{"formula": "Ni3Cu3Sn2", "sg": "Pmm2", "case": "-1% uniaxial deformation along [001]", "xc": "PBEsol", "density of states within about 0.2 eV of the Fermi level [states/eV per atom]": 0.497, "energy relative to the unstrained cell [meV/atom]": 0.486, "uniaxial stress, positive in tension [GPa]": -1.173}
{"formula": "rhombohedral Bi2Se3", "sg": "R-3m", "xc": "rev-vdW-DF2", "volume [Å³/atom]": 29.7, "expt.": "volume 28.38 Å³/atom (diffraction)"}
{"formula": "CaF2", "sg": "Fm-3m", "xc": "GW (G0W0 from PBE)", "calculated band gap [eV]": 10.97, "expt.": "band gap 12.0 eV (fluorite)"}
{"formula": "Cd4Sb2O", "sg": "I4/mmm", "xc": "r2SCAN", "formation energy [eV/atom]": -0.25}
{"formula": "CrNbN2", "sg": "R-3m", "case": "under 20 GPa", "xc": "r2SCAN", "remark": "doubtful: it relaxed to a cell whose proportions differ from the given one's by over 8%", "density of states within about 0.2 eV of the Fermi level [states/eV per atom]": 0.486, "mean Fermi velocity [10⁵ m/s]": 4.362, "spin polarisation near the Fermi level [%]": 40.16, "largest spin moment on one atom [μB]": 2.599}
{"formula": "GaAlN2", "sg": "Pmc21", "xc": "PBE", "remark": "doubtful: it includes the strain energy of another functional's geometry", "energy relative to the Pm order [meV/atom]": 0.741}
{"formula": "MgCu2-type ZrW2", "xc": "PBEsol", "lattice constant a [Å]": 7.577, "density [g/cm³]": 14.02, "mean distance to the nearest neighbour [Å]": 2.833, "shortest distance from W to its first shell of neighbours [Å]": 2.679, "longest distance from W to its first shell of neighbours [Å]": 2.679, "expt.": "a = 7.61 Å (C15 (Cu2Mg type)), density 14.31 g/cm³ (Cu2Mg type)"}
{"formula": "ordered Mg0.5Zn0.5O", "sg": "Cm", "xc": "PBEsol", "volume [Å³/atom]": 11.9}
{"formula": "ordered KTa0.5Nb0.5S3", "sg": "P4/m", "case": "under 6 GPa", "xc": "PBE", "volume [Å³/atom]": 21.0}
{"formula": "L12 NbZn3", "sg": "Pm-3m", "xc": "PET-OMAD-S (machine-learned potential)", "bulk modulus [GPa]": 133}
{"formula": "ordered Cd0.5Zn0.5Ge2O5", "sg": "Amm2", "case": "-0.8% (001) biaxial strain", "xc": "LDA", "remark": "doubtful: it relaxed to a cell whose proportions differ from the given one's by over 8%", "energy relative to the unstrained cell [meV/atom]": 0.989, "mean in-plane stress, positive in tension [GPa]": -1.819}
{"formula": "MnCoNi", "sg": "P3m1", "case": "+1.5% (0001) biaxial strain", "xc": "WC", "density of states within about 0.2 eV of the Fermi level [states/eV per atom]": 1.535, "mean Fermi velocity [10⁵ m/s]": 2.546, "spin polarisation near the Fermi level [%]": 2.99, "largest spin moment on one atom [μB]": 0.757}
{"formula": "GeSb2Se4", "sg": "I-4m2", "case": "under 0.5 GPa", "xc": "PBE", "change in volume [%]": -0.957}
{"formula": "TaMo3", "sg": "P4/mmm", "xc": "PBE", "remark": "doubtful: it includes the strain energy of another functional's geometry", "formation energy [eV/atom]": -0.11}
{"formula": "Rb2SnI6", "sg": "Fm-3m", "xc": "PBE", "lattice constant a [Å]": 11.87, "density [g/cm³]": 4.172, "mean distance to the nearest neighbour [Å]": 3.192, "expt.": "a = 11.6 Å (K2PtCl6 type)"}
{"formula": "FeCoPt2", "sg": "Cmmm", "xc": "PW91", "net magnetic moment [μB/atom]": 1.41}
{"formula": "SnSi5C3Ge3", "sg": "Cm", "xc": "SevenNet-0 (machine-learned potential)", "remark": "without LO-TO splitting", "highest zone-center phonon frequency [cm-1]": 726}
{"formula": "WMoN2", "sg": "Imm2", "case": "+3.6% biaxial strain in the (001) plane", "xc": "PBEsol", "density of states within about 0.2 eV of the Fermi level [states/eV per atom]": 0.591, "mean Fermi velocity [10⁵ m/s]": 5.382}
{"formula": "AlB3N3P", "sg": "Pmm2", "xc": "r2SCAN+D3(BJ)", "mean electron effective mass [m_e]": 0.51}
{"formula": "NbCrCN", "sg": "P3m1", "case": "(11-20) biaxial strain, ε∥ = +3%, ε⊥ = 0", "xc": "WC", "density of states within about 0.2 eV of the Fermi level [states/eV per atom]": 0.211}
{"formula": "Hf2ZrNbO8", "sg": "P-4m2", "xc": "PBEsol", "volume [Å³/atom]": 10.7}
{"formula": "Cd3Se2Te", "sg": "Cmc21", "case": "-3.6% uniaxial deformation along [100]", "xc": "PBEsol", "volume [Å³/atom]": 29.7}
{"formula": "PtNi5", "sg": "Pmmm", "xc": "PBE", "calculated band gap [eV]": 0.00}
{"formula": "Ge2Y2O5", "sg": "P-3m1", "xc": "rVV10", "lowest optical phonon at the zone centre (negative if imaginary) [cm⁻¹]": -184.0}
{"formula": "ordered WS0.5Se1.5", "sg": "P3m1", "xc": "optB88-vdW", "formation energy [eV/atom]": -0.65}
{"formula": "IrCu2", "sg": "I4/mmm", "xc": "r2SCAN", "remark": "doubtful: it includes the strain energy of another functional's geometry", "formation energy [eV/atom]": 0.14}
{"formula": "ReSb4", "sg": "P-1", "case": "+0.5% (100) biaxial strain", "xc": "PBEsol", "longest distance from Re to its first shell of neighbours [Å]": 2.732, "strain normal to the (100) plane [%]": -0.314}
{"formula": "La2CrO6", "sg": "I-42m", "case": "-1% (001) biaxial strain", "xc": "WC", "volume [Å³/atom]": 15.5, "expt.": "unstrained La2CrO6 (C2/c): volume 14.26 Å³/atom (diffraction)"}
{"formula": "Pb3Sn2S2Se3", "sg": "R3m", "case": "-3% (001) biaxial strain", "xc": "MACE-MPA-0 (machine-learned potential)", "volume [Å³/atom]": 27.4}
{"formula": "FeB", "sg": "Pnma", "case": "+1% (010) biaxial strain", "xc": "PET-OMat-S (machine-learned potential)", "energy relative to the unstrained cell [meV/atom]": 1.826, "mean in-plane stress, positive in tension [GPa]": 3.754}
{"formula": "Ir4SiPd", "sg": "P-6m2", "xc": "r2SCAN", "density of states within about 0.2 eV of the Fermi level [states/eV per atom]": 0.771}
{"formula": "ordered Sc0.75Al0.25N", "sg": "Pmmm", "case": "-0.75% (100) biaxial strain", "xc": "HSE03", "calculated band gap [eV]": 1.09}